Calculated properties

We ran r2SCAN on Sr$_{2}$Cu$_{3}$Co$_{2}$N$_{3}$ in No. 38 and found that its volume is 14.2 Å³ per atom. We ran the learned potential PET-MAD, at its own relaxed structure and not DFT's on Al4GeC2 in P63mc and found that its volume in a learned potential, at its own relaxed structure is 15.11 Å³ per atom, its formation energy in a learned potential, at its own relaxed structures is 0.010 eV per atom and its energy above rivals in a learned potential, at its own relaxed structures is 145 meV per atom. We ran r2SCAN on the (11-20) surface of MnIrGa in P63/mmc and found that its surface energy is 1.70 J/m². We ran r2SCAN+U on Sr$_{2}$MoO$_{4}$ in No. 64 (no spin) and found that its volume is 14.1 Å³ per atom. We ran r2SCAN on a (01$\bar{1}$1) slab of SrTh$_{2}$H$_{6}$ in No. 164 and found that its work function is 2.41 eV. We ran r2SCAN on Ga$_{2}$Ge$_{3}$N$_{4}$ in No. 1 and found that its calculated least direct gap is 1.50 eV. When Al$_{3}$CrO$_{6}$ in No. 148 is calculated with r2SCAN+U, the net moment is 0.00 μB per atom. When nickel(III) oxyhydroxide (NiO(OH)) in No. 8 is calculated with r2SCAN+rVV10 (remark: the magnetic order is undecided), the net moment is 0.25 μB per atom. We ran r2SCAN on BaAu in No. 225 and found that its volume is 36.8 Å³ per atom. When BaAu (Pnma) is measured, the volume is 32.83 Å³/atom (diffraction). We ran r2SCAN+rVV10 on Hf$_{4}$S$_{5}$ in No. 87 and found that its net moment is 0.00 μB per atom. We ran G0W0@r2SCAN on Ca3(BO3)2 in R-3c and found that its calculated least direct gap by G0W0 with spin-orbit coupling is 7.93 eV and its calculated excess of the least direct gap over the band gap by G0W0 with spin-orbit coupling is 0.00 eV. When Sc2AlN3 in P3m1 is calculated with r2SCAN (remark: the magnetic order is undecided), the largest atomic moment is 0.40 μB, the magnetisation is 0.01 T and the size of the spin polarisation at Fermi level is 20 %. When Cu$_{11}$V$_{4}$O$_{16}$ in No. 115 (double counting: following, bands: pbesol, kelvin: 600) is calculated with PBEsol+DMFT at 600 K, paramagnetic, the paramagnet's gap by DMFT is 0.0 eV, the mass enhancement by DMFT is 1.00, the electronic heat capacity coefficient γ by DMFT, per formula unit is 54.1 mJ/(mol K²), the paramagnet's largest lasting local moment along one axis by DMFT is 0.05 μB and the largest instantaneous local moment along one axis by DMFT is 1.60 μB. When InGe$_{14}$As in No. 216 is calculated with r2SCAN, the shear modulus is 40 GPa and the Young's modulus is 100 GPa. We ran r2SCAN+rVV10 on fluorite-type stannic oxide in No. 225 and found that its energy of formation is -1.69 eV per atom. Measurements on SnO2 (tetragonal, P42/mnm) find a formation enthalpy of -577.63 kJ/mol (298 K). We ran r2SCAN+rVV10 on TlGeTe in No. 166 and found that its energy of formation is -0.01 eV per atom. We ran r2SCAN on GaHfN$_{2}$ in No. 166 and found that its largest atomic moment is 0.09 μB, its magnetisation is 0.00 T, its size of the spin polarisation at Fermi level is 0.00 % and its lead of parallel spins over the best other order is -14 meV per magnetic atom. When LiSbSe2 in Cm is calculated with r2SCAN, the net moment is 0.00 μB per atom. When a (101) slab of Sr$_{2}$Hf$_{2}$S$_{7}$ in No. 12 is calculated with r2SCAN+rVV10 (remark: perhaps lowered by a distortion), the surface energy is 0.53 J/m². When Cu$_{3}$VO$_{6}$ in No. 2 is calculated with r2SCAN, the volume is 10.8 Å³ per atom. When Ga2TiS5 in Cmcm is calculated with r2SCAN+rVV10, the calculated band gap is 0.66 eV. We ran r2SCAN+rVV10 on SnSF$_{2}$ in No. 187 and found that its net moment is 0.00 μB per atom. We ran HSE06+D3 on alpha-iron sesquioxide and found that its calculated least direct gap is 3.43 eV and its density is 5.36 g/cm³. Measurements on Fe2O3 (R-3c) find a smallest direct gap of 2.58 eV (corundum, photoelectrochemical spectral response) and a density of 5.12 g/cm³ (hematite). When VAg$_{2}$As$_{2}$ in No. 12 is calculated with r2SCAN+rVV10, the density is 8.31 g/cm³, the energy above competing phases is 57 meV/atom, the cohesive energy is 3.70 eV/atom and the states at Fermi level is 0.22 per eV per atom.